Calculated properties

At the r²SCAN+rVV10 level, monoclinic Sr$_{2}$PbO$_{4}$ [P2$_{1}$/m] shows an electron band mass of 0.51 mₑ.
According to WC, tetragonal YCo$_{2}$Si$_{2}$ [I4/mmm] (with the lattice vectors of YAu$_{2}$Si$_{2}$) has a magnetization M of 0.23 Bohr magnetons per atom.
At the r²SCAN+SOC level, monoclinic Ti$_{2}$TaVC$_{2}$ [Cm] shows a volume per atom of 12.8 Å^3/atom.
At the DFT (r2SCAN) level, cubic ordered Mo$_{0.5}$W$_{0.5}$V$_{2}$ [F$\bar{4}$3m] shows a min. optical phonon freq. at Γ (imag. as negative) of 164.4 cm^-1.
At the GW (G0W0 from HSE06) level, tetragonal TiSiO$_{4}$ [I$\bar{4}$] ((001) biaxial strain, ε = +1.5%) shows a calculated energy band gap of 7.69 eV.
At the hybrid DFT (HSE06) level, tetragonal MgNb$_{2}$Ni$_{3}$ [P4/mmm] (with the lattice vectors of MgNb$_{2}$Ir$_{3}$) shows a min. optical phonon freq. at Γ (imag. as negative) of 69.41 cm^-1.
At the r²SCAN+rVV10 level, HfMoSe₃Te [P3m1] (constrained to the TiMoSe₃Te lattice) shows an avg. NN distance r$_{NN}$ of 2.615 angstrom and an avg. NN distance at the Hf site (6 neighbors) of 2.630 angstrom.
According to DFT-PBEsol, orthorhombic WTaAl$_{2}$ [Cmmm] has a min. optical phonon freq. at Γ (imag. as negative) of 45.74 cm^-1.
At the hybrid DFT (HSE06) level, WVO4 [Imm2] (remark: doubtful) shows a calculated energy band gap of 0.98 eV.
At the SevenNet-l3i5 (machine-learned potential) level, Co4N [Pm-3m] (+0.8% biaxial strain in the (001) plane) shows a strain energy per atom of 0.888 meV/atom and a mean in-plane stress σ$_{∥}$ (positive = tensile) of 1.732 GPa.
At the HSE06+D3 level, Hg1 I1 O2 P1 [P2₁/m, No. 11] shows a ρ of 6.116 g cm⁻³, an avg. NN distance r$_{NN}$ of 1.893 angstrom, a unit cell dimension a of 6.926 angstrom, a b-axis length of 4.148 angstrom, a length of lattice vector c of 7.380 angstrom and a cell angle beta (conventional cell) of 89.52 °.
According to HSEsol, orthorhombic Bi$_{2}$S$_{2}$Se [Immm] has a calculated smallest valence-to-conduction band gap at the same k-point of 1.356 eV.
At the r²SCAN+rVV10 level, monoclinic CaSnI$_{4}$ [C2/m] shows an enthalpy of formation of -1.46 eV per atom.
According to DFT (r2SCAN), rhombohedral ordered Ge$_{0.4}$Si$_{0.6}$ [R3m] has a calculated energy band gap of 0.73 eV.
According to hybrid DFT (HSE06), monoclinic ordered Mg$_{0.6}$Zn$_{0.2}$Cd$_{0.2}$ [Cm] has a calculated energy band gap of 0.00 eV.
As measured, unstrained K2AgSb (C2221) has a volume of 33.97 Å³/atom (diffraction). At the r²SCAN+SOC level, orthorhombic K$_{2}$AgSb [Cmcm] (uniaxially strained by -0.75% along [100]) shows a volume per atom of 34.0 Å^3/atom.
At the DFT (r2SCAN) level, CaSn2O5 [C2/c] shows a static ε$_{r}$ of 15.6.
According to DFT-PBEsol, trigonal GaAl$_{5}$Sb$_{3}$As$_{3}$ [P3m1] has a volume per atom of 25.9 Å^3/atom.
Experiment gives MgF2 (P42/mnm) an optical gap of 11.8 eV (single crystal). According to TPSSh, rutile MgF$_{2}$ [P4$_{2}$/mnm] has a calculated energy band gap of 8.61 eV.
At the PET-OMat-S (machine-learned potential) level, Ir2PtNiAl2 [P4mm] shows an enthalpy of formation of -0.56 eV per atom.
At the PBEsol+SOC level, FeMnNi [I4mm] (on the lattice of FePdNi) shows a calculated energy band gap of 0.00 eV.
According to GFN1-xTB (tight binding), orthorhombic GaAl$_{2}$P$_{3}$ [C222] has a volume per atom of 21.8 Å^3/atom.
According to PBEsol+SOC, cubic IrCu [Pm$\bar{3}$m] has a calculated energy band gap of 0.00 eV.
According to rVV10, rhombohedral GeSn$_{2}$S$_{6}$ [R$\bar{3}$] has a compression modulus of 38 GPa.